Calculated properties

r2SCAN predicts that Fe5Ga2Sn (space group I4/mmm) (remark: doubtful: it includes the strain energy of another functional's geometry) has a heat of formation of 0.10 eV per atom. OFR2 predicts that Mg₄NiSc₅ (space group P4/mmm) (+2% [001] uniaxial strain) has a density of electronic states g(E) within roughly 0.2 eV on either side of the Fermi level of 0.956 states/eV per atom. PET-MAD-S 1.6+D3(BJ) (machine-learned potential) gives AuC2N3 (space group Cmcm) a lowest zone-center optical phonon frequency (negative if imaginary) of 13.99 1/cm. GFN1-xTB (tight binding) gives 4H-germanium a C44 of 27.99 GPa, a Poisson's ratio ν_H in the Hill approximation of 0.306, a hardness (Vickers, empirical estimate) of 4.689 GPa, a longitudinal wave velocity of the polycrystalline aggregate of 4.737 km s⁻¹, a polycrystalline shear wave velocity of 2.504 km s⁻¹ and a Debye temperature derived from elastic moduli of 287.5 K. Measurements on Ge (Fd-3m) find a Poisson's ratio of 0.278 (close to -s12/s11, cube-axis value), a longitudinal speed of sound of 5.41 km/s and a transverse speed of sound of 3.1 km/s (293 K). Measurements on Ge (diamond, Fd-3m) find a Knoop hardness of 780 kgf/mm² (300 K). Measurements on Ge (phase not stated) find a Debye temperature of 373 K (from elastic constants, T to 0 K). HSE06 predicts that AgNaO₂ (space group Cmcm) has a computed energy gap of 2.11 eV. HSE06 gives Cd₃PbS₃Se (space group R3m) a heat of formation of -0.63 eV per atom. LDA predicts that SSe₅SnTi₂ (space group Cm) has a density of electronic states g(E) within roughly 0.2 eV on either side of the Fermi level of 0.366 states/eV per atom. r2SCAN predicts that AsCo₃P₂Sc₆ (space group C2) (under 7.5 GPa pressure) has a cell volume per atom of 15.8 Å^3/atom. PBEsol predicts that Eu₂Pt (space group Fm3̄m) has a density of electronic states g(E) within roughly 0.2 eV on either side of the Fermi level of 4.253 states/eV per atom, an average band velocity magnitude at E_F of 0.472 10⁵ m/s, a degree of spin polarisation around E_F of 93.23 % and a maximum site-projected spin moment of 6.580 μB. MACE-MPA-0 (machine-learned potential) gives FeO₃Sc (space group R3̄c) a C11 of 202.3 GPa, a C12 of 201.2 GPa, a C13 of 53.88 GPa, a C33 of 196.1 GPa and a C44 of 58.36 GPa. PET-OMat-S (machine-learned potential) predicts that AlLaSe₂ (space group Cm) has a cell volume per atom of 25.2 Å^3/atom. MACE-MPA-0 (machine-learned potential) predicts that Fe3Ni (space group R-3m) has a C44 of 66.53 GPa, a Poisson's ratio ν_H in the Hill approximation of 0.323, a longitudinal wave velocity of the polycrystalline aggregate of 5.964 km s⁻¹, a polycrystalline shear wave velocity of 3.053 km s⁻¹ and a Debye temperature derived from elastic moduli of 448.3 K. mBEEF gives K₂ZrF₆ (dipotassium hexafluorozirconate) (space group P6̄2m) (remark: doubtful: it includes the strain energy of another functional's geometry) a heat of formation of -3.61 eV per atom. rev-vdW-DF2 gives Au₂F₁₂Mg (space group P4̄m2) (under 0.5 GPa pressure) a cell volume per atom of 15.2 Å^3/atom. PET-OMat-S (machine-learned potential) predicts that MoRh₈Ta (space group Cmmm) ((001) biaxial strain, ε = -2%) has a cell volume per atom of 14.3 Å^3/atom. rVV10 predicts that C₂₀H₁₄N₂ (space group P1̄) (remark: doubtful: the cell isn't fully relaxed) has a m_h* (harmonic average over directions) of 2.960 m_0. SCAN+rVV10 gives BeMgSe₆Zn₄ (space group P3m1) an average electron effective mass of 0.15 m_0. PBEsol gives Mo₂S₃ (molybdenum(III) sulfide) (space group P2₁/m) ((001) biaxial strain, ε = +0.75%) a cell volume per atom of 16.1 Å^3/atom. Measurements on unstrained Mo2S3 (P21/m) find a volume of 16.48 Å³/atom (diffraction). r2SCAN+rVV10+SOC predicts that CaPdSi2Ge (space group I4mm) (on the lattice of CaPdGa2Ge) has a density of electronic states g(E) within roughly 0.2 eV on either side of the Fermi level of 0.204 states/eV per atom. r2SCAN+D3(BJ) gives CH₇P₇Se₄ (space group Pc) (remark: doubtful) an average electron effective mass of 1.58 m_0. HLE17 predicts that AlClS (space group R3m) (+1.6% [112̄0] uniaxial strain) has a median optical transition energy of 8.955 eV. r2SCAN predicts that InAl7N2Sb6 (space group Pmm2) (on the lattice of InAl7N2As6) has a density of electronic states g(E) within roughly 0.4 eV on either side of the Fermi level of 0.368 states/eV per atom. LDA predicts that AuCa₂IO₂ (space group R3̄m) ((101̄0) biaxial strain, ε = +0.75%) has an E_strain of 0.725 meV per atom and a mean in-plane stress (negative in compression) of 0.812 GPa. PBEsol predicts that AlMo₃Nb₃Ta (space group R3) ((112̄0) biaxial strain, ε = -1.5%) has a density of electronic states g(E) within roughly 0.2 eV on either side of the Fermi level of 0.594 states/eV per atom, an E_strain of 8.633 meV per atom and a mean in-plane stress (negative in compression) of -5.296 GPa.